First-principles data

Task: estimate the SCAN result for V2W2B3C [Cm, #8] (remark: doubtful: it includes the strain energy of another functional's geometry).
Answer: E_f -0.38 eV per atom

Task: estimate the r²SCAN result for the (11-20) face of Cd4ZnSSe4 [R3m, #160] (slab thickness = 6.3 Å).
Answer: electron affinity χ 3.94 eV

Q: What does GGA-PBEsol give for the (11-20) face of NiAl [P3m1, #156] (slab thickness = 4.1 Å)?
A: The E_vac − EF is 4.41 eV.
Measurements on NiAl (Pm-3m) find a work function of 4.8 eV (single crystal, (110) face).

Q: What does SevenNet-0 (machine-learned potential) give for SrAgTaS4 [P21/m, #11] (remark: doubtful: it relaxed to a cell whose proportions differ from the given one's by over 8%)?
A: The volume is 28.0 Å^3/atom.

Task: estimate the r2SCAN+SOC result for the (001) surface of SrPt4Ga2 [P42/mnm] (6.0 Å film).
Answer: E_vac − EF 4.18 eV

Task: estimate the r2SCAN+D3(BJ) result for a two-dimensional structure of Ca2CdI6 [C2/m, #12] (1-layer-thick film).
Answer: electron affinity χ 3.60 eV

Q: What does BEEF-vdW give for the (0 1 0) face of Ba3In2Ge2 [Immm, #71] (slab thickness = 10.1 Å)?
A: The density of states N(E) averaged over approximately EF ± 0.2 eV is 0.691 states/eV per atom.

Q: What does DFT-LDA give for the (11-20) face of SrGe2 [R-3m, #166] (slab thickness = 6.2 Å) (remark: doubtful: it includes the strain energy of another functional's geometry)?
A: The surface energy σ is 0.73 J/m^2.

Q: What does DD-r2SCANH give for a Sb atom occupying an As lattice site in GaAl3P2As2 [Amm2, #38] (1/8 substitution)?
A: The theoretical maximum bandgap in the neighbourhood of the Fermi energy is 1.847 eV and the theoretical gap between the highest occupied and lowest unoccupied levels is 1.847 eV.

Q: What does r²SCAN give for an Al atom occupying a Zn lattice site in Mg4Zn3O7 [R3, #146] (1/6 substitution)?
A: The lattice parameter a is 7.950 angstrom, the unit-cell parameter c is 7.353 angstrom, the ⟨d⟩ from the doped site to its 6 NNs is 1.974 angstrom and the change in cell volume per atom is 1.022 %.

Q: What does r²SCAN give for the (10-10) face of SrMg2Ag2Sn2 [R-3m, #166] (slab thickness = 5.4 Å)?
A: The E_vac − EF is 3.29 eV.

Q: What does PET-OMat-S (machine-learned potential) give for Cr2AgS4 [C2/m, #12]?
A: The lowest zone-center optical phonon frequency (negative if imaginary) is 49.04 1/cm.